| Crystal | Space group | System | observed | Method | Result |
|---|---|---|---|---|---|
| Ru3Mo3H5 | P3m1, no. 156 | - | - | r2SCAN | average volume per atom 8.8 A^3/atom |
| FeGaCl6 | P2/c | - | - | r2SCAN+U | maximum magnetic moment on an individual atom 4.06 μ_B; Js 0.00 T; energy of the lowest non-ferromagnetic order relative to the ferromagnetic state -1 meV per magnetic atom |
| CdGeO3 ilmenite | R-3, no. 148 | - | CdGeO3 (diopside type, C2/c): density = 5.7 g/cm³ (direct density measurement) | r2SCAN | density ρ 6.83 g/cc; formation energy with respect to competing phases 12 meV/atom; energy of cohesion 4.33 eV atom⁻¹ |
| Co2SrH6 | P4/mmm, no. 123 | double counting: fixed, kelvin: 600 | - | PBEsol+DMFT at 600 K with a fixed double counting | percentage of magnetic-ion-derived states at the poorer edge of the DMFT gap Eg, reported as 0 if Eg is zero or set by a wide band 0.0 % |
| KGeBr3 | P2_13, no. 198 | - | - | r2SCAN+rVV10 | average volume per atom 36.2 A^3/atom |
| HfHgSe2 | P-3m1, no. 164 | - | - | r2SCAN+rVV10 | density ρ 8.46 g/cc; formation energy with respect to competing phases 31 meV/atom; energy of cohesion 4.34 eV atom⁻¹ |
| Cs2TlAgF6 | Fm-3m | - | - | r2SCAN+rVV10 | average volume per atom 18.8 A^3/atom |
| V3NaC2O2 | P6_3/mmc, no. 194 | double counting: fixed, kelvin: 600 | - | PBEsol+DMFT at 600 K with a fixed double counting | percentage of magnetic-ion-derived states at the poorer edge of the DMFT gap Eg, reported as 0 if Eg is zero or set by a wide band 0.0 % |
| V2O5H2 | C2/m, no. 12 | - | - | r2SCAN+rVV10 | maximum magnetic moment on an individual atom 0.78 μ_B; Js 0.28 T; energy of the lowest non-ferromagnetic order relative to the ferromagnetic state 2 meV per magnetic atom |
| Na2CaS2 | Pbcn | - | - | r2SCAN | net magnetization 0.00 μ_B/atom |
| Li3AsSe4 | I-42m, no. 121 | - | - | r2SCAN | average volume per atom 23.9 A^3/atom |
| K2CuAuCl6 | P21/c | - | - | HSEsol | formation energy -1.16 eV atom⁻¹ |
| IrMo2B2 | Pnnm, no. 58 | - | - | r2SCAN | density ρ 12.04 g/cc; formation energy with respect to competing phases 43 meV/atom; energy of cohesion 6.58 eV atom⁻¹; DOS at the Fermi level 0.47 per eV per atom |
| Mg2Sb4Te5 | R-3m, no. 166 | - | - | PBE | density ρ 5.70 g/cc; formation energy with respect to competing phases 32 meV/atom; energy of cohesion 2.70 eV atom⁻¹; DOS at the Fermi level 0.042 per eV per atom |
| ZnMoO4 | P2/c | - | ZnMoO4 (P-1): volume = 14.27 Å³/atom (diffraction) | r2SCAN+D4 | average volume per atom 10.8 A^3/atom |
| Ir2BaP2 | I4/mmm, no. 139 | - | - | PBE | bulk modulus B 100 GPa |
| NbAg2RbSe4 | C2/m, no. 12 | - | - | r2SCAN | net magnetization 0.00 μ_B/atom |
| NbLi3O4 | Pmn2_1, no. 31 | - | NbLi3O4 (C2/m): volume = 9.39 Å³/atom (20 K, diffraction) | PBE | average volume per atom 11.6 A^3/atom |
| Hf2BiCsO6 | R3m, no. 160 | - | - | r2SCAN+rVV10 | density ρ 8.77 g/cc; formation energy with respect to competing phases 76 meV/atom; energy of cohesion 6.22 eV atom⁻¹ |
| IrAgRb2F6 | Fm-3m, no. 225 | - | - | r2SCAN | net magnetization 0.00 μ_B/atom |
| Sr3Zr2O7 | I4/mmm | - | - | r2SCAN | density ρ 5.16 g/cc; formation energy with respect to competing phases 37 meV/atom; energy of cohesion 6.49 eV atom⁻¹ |
| Rh2DySr | Fm-3m, no. 225 | - | - | PBE | average volume per atom 21.5 A^3/atom |
| U3Cu3P4 | I-43d | - | - | PBE | formation energy -0.35 eV atom⁻¹ |
| Mn2NaO4 | C2/c, no. 15 | - | - | r2SCAN | density ρ 4.25 g/cc; energy of cohesion 4.72 eV atom⁻¹ |